Simulation summary

compound & symmetry & case & experiment & functional & result \\
\hline
antifluorite Li2Te & Fm-3m & -1.5% biaxial strain in the (001) plane, other dimensions held & - & r²SCAN+D3(BJ) & strain energy 2.205 meV/atom; average of the two in-plane principal stresses (tension taken as positive) -1.091 GPa \\
PbSnGe₇Si & Cm & - & - & DFT-r2SCAN & mean atomic volume 25.2 Å^3/atom \\
NaMoGa2F6 & Fm-3m & - & - & DFT-HSE06 & lowest q = 0 optical phonon frequency ν_opt (minus sign if imaginary) -91.85 cm⁻¹ \\
chalcopyrite MgSiN2 & I-42d & +2% biaxial strain in the (001) plane & MgSiN2 (Pna21): smallest direct gap = 6.35 eV (film, optical transmittance) & DFT-HSE06 & calculated smallest valence-to-conduction band gap at the same k-point 4.951 eV \\
AgMgSr₂ & R3m & - & - & PET-OMat-S (machine-learned potential) & lowest q = 0 optical phonon frequency ν_opt (minus sign if imaginary) 62.33 cm⁻¹ \\
Rb₂Ca₂SbBi & P4mm & under uniaxial strain of -1.5% in the [100] direction & - & DFT-PBEsol & strain energy 0.898 meV/atom; tension-positive uniaxial stress -0.471 GPa \\
PbSnGe₂Si₈ & P1 & under biaxial strain of +2.4% in the (010) plane, other dimensions fixed & - & TASK & calculated energy gap 0.56 eV \\
B₂PAs & P-4m2 & - & - & DSH & calculated smallest valence-to-conduction band gap at the same k-point 2.021 eV \\
Ga₅InAs₆ & P31m & under uniaxial strain of -1.5% in the [11-20] direction & - & MACE-MPA-0 (machine-learned potential) & mean atomic volume 24.6 Å^3/atom \\
TaNi2Sn & Fm-3m & - & - & DFT-r2SCAN & mass density 11.99 g/cm³; average nearest-neighbor distance ⟨dNN⟩ 2.657 Å; cell parameter a 6.136 Å; average Ta-site bond length (8 nearest neighbors) 2.657 Å \\
Ca₂SrAs₂ & P-3m1 & - & - & DFT-PBEsol & me* 0.66 m_e \\
Cu₂Rh₂ScHfSi₄ & C222 & - & - & DFT-r2SCAN & mean atomic volume 14.7 Å^3/atom \\